Simulation summary

Compound & Space group & Case & Method & Remark & Result & measured \\
\hline
ordered Ga$_{0.5}$Al$_{0.5}$P & Cm, No. 8 & - & mBJ & doubtful & m$_{e}$* 0.38 m_0 & - \\
PbCd3S2Se2 & Cm & - & PBEsol & - & E$_{form}$ -0.47 eV atom⁻¹ & - \\
marcasite-type RuSb$_{2}$ & - & biaxial ε$_{∥}$ = -0.75%, (100) plane & PET-OMat-S (machine-learned potential) & - & lowest Γ-point phonon frequency excluding acoustic modes (imaginary reported as negative) 86.19 cm-1 & - \\
Zr$_{2}$SiAs & Pmn2$_{1}$, No. 31 & - & PBEsol & - & E$_{form}$ -0.95 eV atom⁻¹ & - \\
AlGaPAs & Pmm2, No. 25 & -2.4% axial strain in the [010] direction & PBEsol & - & volume per atom 21.2 Å^3/atom & - \\
PtFe & R-3m, No. 166 & - & PBEsol & - & crystal density 15.31 g/cc; mean NN distance 2.665 Å; cell parameter a 2.695 Å; c-axis length 12.98 Å; minimum pair distance r$_{min}$ around Pt sites 2.665 Å & PtFe (tetraferroplatinum, tetragonal, P4/mmm): density = 15.16 g/cm³ \\
W$_{2}$Ti & P-3m1, No. 164 & - & PBEsol & - & (ρλ)_ab 6.438 10⁻¹⁶ Ω m²; ρ$_{0λ}$ along c 7.190 10⁻¹⁶ Ω m² & - \\
Cd2Zn3S3Se2 & R3m & - & PBEsol & - & crystal density 4.955 g/cc; mean NN distance 2.399 Å; cell parameter a 3.978 Å; c-axis length 49.52 Å; average nearest-neighbor distance at the 4-coordinate Cd site 2.553 Å & - \\
B$_{2}$NP & R3m, No. 160 & - & RPBE & doubtful: the gap is so narrow that the bands may be inverted & directionally averaged hole effective mass (harmonic mean) 0.296 m_0 & - \\
NiCO$_{3}$ & R-3c, No. 167 & opposite spins on successive (0001) layers & PBE & - & highest spin magnetic moment among all atomic sites 1.555 μB; energy with respect to the ferromagnetically initialized state -33.39 meV per Ni atom & NiCO3 (R-3c): ordered moment = 1.9 μB (for Ni, at 4.5 K, by neutron diffraction, on a powder) \\
LaBiAl2O6 & I-42m & +2.4% biaxial strain in the (001) plane & r2SCAN & - & strain perpendicular to the (001) plane -1.895 % & - \\
TaScSbP & P-6m2, No. 187 & P-6m2 chemical order, 35% hetero-pairs & MACE-MPA-0 (machine-learned potential) & - & volume per atom 19.7 Å^3/atom & - \\
InCuAg & P3m1, No. 156 & at the lattice parameters of NiCuIn & PBE & - & N(E) within ~0.2 eV of E$_{F}$ 0.219 states/eV per atom; average v$_{F}$ 12.77 10⁵ m/s & - \\
ScNbGe2 & Pmn21 & - & PET-OMat-S (machine-learned potential) & - & lowest Γ-point phonon frequency excluding acoustic modes (imaginary reported as negative) 87.67 cm-1 & - \\
Ru$_{3}$SiGe$_{4}$ & P3m1, No. 156 & -2.25% equibiaxial strain in (0001), other strain components zero & PET-OMat-S (machine-learned potential) & - & strain energy 13.80 meV atom⁻¹; ⟨σ$_{∥}$⟩ (tension positive) -5.659 GPa & - \\
ordered Hf$_{0.75}$Zr$_{0.25}$O$_{2}$ & P1, No. 1 & - & PBE & - & m$_{e}$* 1.95 m_0 & - \\